Calculated properties

Within MS1, a neutral Os interstitial in NbOsSb (F-43m) (24-atom cell, from the pure elements) (remark: doubtful) is found to have a formation energy E_f of 3.31 eV.
The Br_{S} defect in HfSTe (P2₁/m) (1 out of 8) was studied in r2SCAN+D3(BJ), where its substitutional energy equals 0.59 eV.
Within r2SCAN, the Hg_{Zn} defect in stannite-type Cu₂ZnSnS₄ (1 out of 4) is found to have a substitutional energy of 1.63 eV.
A (010)-oriented surface of zirconium tantalum germanide (Zr₂Ta₃Ge₄) (P2₁/c) (13.9 Å thick) was studied in optB86b-vdW, where its electronic DOS in a window of about ±0.2 eV centered on the Fermi energy equals 0.490 states/eV per atom.
Within SevenNet-l3i5+D3(BJ) (machine-learned potential), the P_{S} defect (site 3 of 3) in In₂Sb₂S₃Te₃ (R3m) (1 out of 12) is found to have a substitutional energy of 1.36 eV.
A (001)-oriented surface of intermetallic NbIr (P2₁/m) (19.5 Å thick) was studied in optPBE-vdW, where its work function φ equals 4.21 eV.
strontium bismuth arsenide (SrBiAs) (Cmcm) was studied in r2SCAN (remark: doubtful), where its electronic DOS in a window of about ±0.2 eV centered on the Fermi energy equals 0.321 states/eV per atom.
Within HSE03, a 2D form of Sc₂Bi₂Sb₂Te₉ (Cm) (2 layers thick) is found to have a CBM depth below vacuum of 4.10 eV.
The Se_{Ga} defect in indium gallium zinc oxide (InGaZnO₄) (R3m) (1 out of 4) was studied in PBEsol, where its total spin magnetic moment of the cell equals 0.999 μB and its largest local spin magnetic moment μ_spin equals 0.399 μB.
The Hf_{Ta} defect in intermetallic TaIr₂Cu (P4/mmm) (1 out of 8) was studied in AM05, where its electronic DOS in a window of about ±0.4 eV centered on the Fermi energy equals 0.278 states/eV per atom.
In the lab, CsIBr2 (Pnma) shows a density of 4.25 g/cm³. CsIBr₂ (R3̄m) was studied in HSE06, where its a-axis lattice constant equals 6.706 angstrom, its lattice parameter c equals 13.12 angstrom, its density ρ equals 4.090 g/cm³, its ⟨d_NN⟩ equals 2.989 angstrom and its shortest interatomic distance equals 2.696 angstrom.
Within r2SCAN+SOC, intermetallic Sc₂In₃ (P4/m) is found to have a calculated energy band gap of 0.00 eV.
Within PBEsol, Pb substituting for Ga in Cr2GaC MAX phase (P63/mmc) (25% Pb) is found to have an electronic DOS in a window of about ±0.4 eV centered on the Fermi energy of 0.965 states/eV per atom and a spin polarization P close to the Fermi level of -0.40 %.
Within PET-OMat-S+D3(BJ) (machine-learned potential), the Si_{N} defect (6-fold site) in wurtsalt ZnZrN₂ (1 out of 18) is found to have a substitutional energy of 4.08 eV.
Bi substituting for Ti in Ti3Ni4 (R-3) (1 in 12) was studied in HSEsol (remark: doubtful: the cells may differ in a second way, such as a distortion that only some of them made, so their differences needn't come from the stated change), where its electronic DOS in a window of about ±0.4 eV centered on the Fermi energy equals 0.406 states/eV per atom.
A neutral Ni vacancy (5-fold site) in Ca2Ni3CuGa4 (P-4m2) (30-atom cell) was studied in r2SCAN, where its electronic DOS in a window of about ±0.4 eV centered on the Fermi energy equals 0.532 states/eV per atom.
Within HSE06, the Ge_{Ga} defect in intermetallic LaRu₂Ga₃ (P6/mmm) (1 out of 18) is found to have an electronic DOS in a window of about ±0.4 eV centered on the Fermi energy of 0.555 states/eV per atom.
A (010)-oriented surface of rubidium silver chloride (Rb₂AgCl₇) (C2/m) (6.9 Å thick) was studied in r2SCAN+D3(BJ)-ATM, where its specific surface energy equals 0.20 J/m².
Within HSE06+D3(BJ), Mo₃VSe₇Te (P3m1) is found to have a largest local spin magnetic moment μ_spin of 1.377 μB.
Experiment gives TlFeSe2 (C2/m) a band gap of 0.68 eV (electrical conductivity vs temperature). thallium iron selenide (TlFeSe₂) (C2/m) was studied in LDA (remark: not the ground state; doubtful), where its calculated energy band gap equals 0.00 eV.
Within MS0, ScRhAs (P-62m) is found to have a calculated energy band gap of 0.00 eV.
A (110)-oriented surface of intermetallic Ta₅W (P4/mmm) (6.9 Å thick) was studied in HISS, where its work function φ equals 4.99 eV.
Within PET-OMat-S (machine-learned potential), SnGe₃P₄ (C2/m) (remark: doubtful: it includes the strain energy of another functional's geometry) is found to have a GeP–SnP mixing energy (R3̄m endmembers as reference) of 20.38 meV/atom.
The Ca_{Mg}⁰ defect in intermetallic CaMg₂Cu₂ (I4/mmm) (25-atom simulation cell) was studied in HSE06, where its electronic DOS in a window of about ±0.4 eV centered on the Fermi energy equals 0.392 states/eV per atom.
RhPoBr (C2/m) was studied in BEEF-vdW, where its average electron effective mass equals 0.39 m₀.
Within HSE06, intermetallic Sc₂Zr₃Zn₂ (R3m) (remark: doubtful: it includes the strain energy of another functional's geometry) is found to have an enthalpy of formation of -0.17 eV per atom.
iridium aluminum boride (Ir₆Al₂B) (Fm3̄m) was studied in PET-OMAD-S (machine-learned potential), where its min. optical phonon freq. at Γ (imag. as negative) equals 21.41 cm^-1.
The (100) surface of PtPd6Au2 (C2/m) (12.5 Å film) was studied in HSE06, where its work function φ equals 5.12 eV.
calcium chromium nitride (Ca₃CrN₃) (Cmcm) was studied in r2SCAN+rVV10, where its electronic DOS in a window of about ±0.4 eV centered on the Fermi energy equals 0.138 states/eV per atom, its spin polarization P close to the Fermi level equals 63.15 % and its largest local spin magnetic moment μ_spin equals 0.777 μB.
As measured, Cr2Se3 (R-3) has an ordered moment of 2.6 μB (for Cr, 6.5 K, quoted from the magnetic structure study of Adachi et al.). Within r2SCAN, chromium selenide (Cr₂Se₃) (P3̄1c) is found to have an electronic DOS in a window of about ±0.4 eV centered on the Fermi energy of 0.153 states/eV per atom, a spin polarization P close to the Fermi level of 86.44 % and a largest local spin magnetic moment μ_spin of 3.153 μB.
Y4InS3 (I4/mmm) was studied in PET-MAD-S 1.6 (machine-learned potential), where its G_Hill equals 24.75 GPa, its E_VRH equals 66.02 GPa, its elastic modulus C11 equals 160.2 GPa, its elastic modulus C12 equals 17.20 GPa, its elastic modulus C13 equals 16.04 GPa and its elastic modulus C33 equals 177.0 GPa.
Within r2SCAN, a (110)-oriented film of intermetallic Rh₅CoAl₄ (about 8 Å thick, with gallium in place of the outermost aluminum) is found to have a calculated energy band gap of 0.00 eV.